Computed values

formula; space group; system; method; mean atomic volume [Å³/atom]; measured
hafnium gallium carbide (Hf5Ga2C3); R-3m; -1.6% biaxial strain in the (10-10) plane; PBEsol; 14.8; -
palladium boride (Pd2B); Pnnm; -; r2SCAN; 12.7; volume = 12.47 Å³/atom (diffraction)
Ta3W intermetallic; Immm; -; HSE12s+SOC; 17.5; -
N2Se3O2; C2/c; -; rev-vdW-DF2; 18.0; -
Si2H2Cl4; P21/c; -; HSE06+D3(BJ); 22.8; -
TaW3Cu2; Cmmm; -; r2SCAN; 14.9; -
Ga4PAsSb2; Amm2; at 1 GPa; LDA; 24.1; -
tantalum vanadium cobalt antimonide (Ta5VCoSb); Pmm2; -; r2SCAN; 16.9; -
Co3PtPd; R3m; spins alternating (11-20) planes; r2SCAN; 13.2; -
niobium selenide (Nb5Se2); I4/mmm; -; rVV10; 19.6; -
CuAg2SbTe4; I-4; -; r2SCAN; 31.3; -
TiNb3C2Ge2; P3m1; -; PET-MAD-S 1.6 (machine-learned potential); 14.0; -
strontium tin zirconium oxide (SrSnZr2O6); R3; at 8 GPa; PBEsol; 13.3; -
silver thallium iron sulfide (Ag2TlFeS4); I-4; -; PBEsol; 22.2; -
Ti4MoIr3 intermetallic; I4/mmm; -; HSE06; 14.8; -
magnesium yttrium nitride (Mg2Y6N); Fm-3m; -; PBEsol+D3(BJ); 24.7; -